First-principles data

DFT (r2SCAN) predicts that NbW4Mo5 [#123] (-1% uniaxial deformation along [001]) has a volume of 15.9 A^3/atom.

r2SCAN+D3(BJ) gives C24H12Cl4N4O2S8 [#2] (under 3 GPa) a volume of 11.2 A^3/atom. In experiments on C24H12Cl4N4O2S8 (P-1) at ambient pressure, the volume is 13.26 Å³/atom (293 K, diffraction).

DFT (r2SCAN) gives La2NiGa10 [#139] (+2% (100) biaxial strain) a volume of 19.3 A^3/atom.

DFT (r2SCAN) predicts that Au8Zn2Al [C2/m] has a volume of 16.8 A^3/atom.

DFT (r2SCAN) predicts that dinickel germanide (Ni2Ge) [#129] (-2% (001) biaxial strain) has a volume of 11.8 A^3/atom.

DFT (r2SCAN) predicts that Sn4GeSi3 [Amm2] has a volume of 27.5 A^3/atom.

DFT (r2SCAN) predicts that CdB2GeO6 [R-3] has a volume of 9.7 A^3/atom.

DFT (r2SCAN) predicts that In2MnZnF6 [#225] (-1% uniaxial deformation along [110]) has a volume of 14.5 A^3/atom.

DFT (r2SCAN) predicts that PbZnTe2 [#166] (under 1.5 GPa) has a volume of 28.0 A^3/atom.

SevenNet-0 (machine-learned potential) gives Mg2CdTe3 [#139] a volume of 27.5 A^3/atom.

r2SCAN+D3(BJ)-ATM predicts that C5H4N2O2 [#11] (under 1 GPa) has a volume of 9.1 A^3/atom. Measurements on C5H4N2O2 (P21/m) at ambient pressure find a volume of 10.17 Å³/atom (293 K, diffraction).

GFN1-xTB (tight binding) gives boron arsenide (BAs) [#136] a volume of 13.9 A^3/atom. Experimentally, BAs (F-43m) has a volume of 13.63 Å³/atom (diffraction).

DFT (PBEsol) gives Ta3MnIr4 [#65] a volume of 15.0 A^3/atom.

DFT (r2SCAN) predicts that AuNi4In [#65] has a volume of 13.1 A^3/atom.

HISS predicts that LuMn2Sn2 [#139] (-3% (100) biaxial strain) (remark: not the ground state) has a volume of 22.6 A^3/atom.

PET-OMat-S (machine-learned potential) gives Hf3Fe2Ni [#139] (I4/mmm atomic arrangement with 56% mixed pairs) a volume of 15.6 A^3/atom.